Computed values

Compound  Symmetry  Case  Functional  Remark  Mean atomic volume [Å³ per atom]  measured
AgCuCd4  C2/m  -  PET-OMat-S (machine-learned potential)  -  19.2  -
ordered GaAs0.5Sb0.5  Aem2  -  r2SCAN  -  25.6  -
AgRh2CoAl4  R-3m  -  PBEsol  -  13.4  -
VCu2  Immm  -  HSE06  -  12.1  -
W5Mo  C2/m  (100)-plane biaxial strain: +2.4%  PBEsol  -  16.1  -
Ba2CuO3  Immm  uniaxial [010] strain of +2.4%  r2SCAN  -  17.2  -
C12H12Se4  C2/m  at 4.5 GPa  r2SCAN+D3(BJ)  -  9.7  -
Sc6FeSe2  P-62m  -  r2SCAN  -  19.6  -
Mo6MnFeAl4C4  Cm  -  MACE-MPA-0 (machine-learned potential)  -  12.5  -
Sn3S3Se2Te  P3m1  (0001)-plane biaxial strain: +0.8%  rev-vdW-DF2  -  25.7  -
KBrI6  R-3m  -  PBEsol  -  46.2  -
ordered SrSn0.75Si0.25  Pmm2  uniaxial [001] strain of +1.5%  r2SCAN  -  33.5  -
A-type Dy2O3  -  -  GAM  -  14.5  Dy2O3 (Ia-3): volume 15.01 Å³/atom (diffraction)
IrCoNi2Al4  Pmmm  -  PET-OMat-S (machine-learned potential)  -  12.5  -
Sc2MnVO6  R3  -  r2SCAN+rVV10  -  10.8  -
CrGa3  I4/mmm  -  HISS  not the ground state; doubtful  16.4  -
BiO2  C2/c  -  r2SCAN  -  14.3  volume 13.98 Å³/atom (diffraction)
ordered Sn0.5Ge0.5S0.5Se1.5  P3m1  (0001)-plane biaxial strain: +2.4%  r2SCAN+D3(BJ)  -  24.3  -
AuCuBrI  P3m1  -  r2SCAN  -  28.1  -
full-Heusler FeCo2Ga  -  -  LDA  -  10.8  volume 11.80 Å³/atom (diffraction)
Ba2Ag2O2Se  Immm  -  r2SCAN  -  21.8  -
Ti2W5  C2/m  uniaxial [010] strain of -1.6%  PET-OMat-S (machine-learned potential)  -  16.1  -
IrPd2  I4/mmm  at 12 gigapascals  r2SCAN  -  14.1  -
RbHg2AlTe4  I222  -  PBEsol  -  35.6  -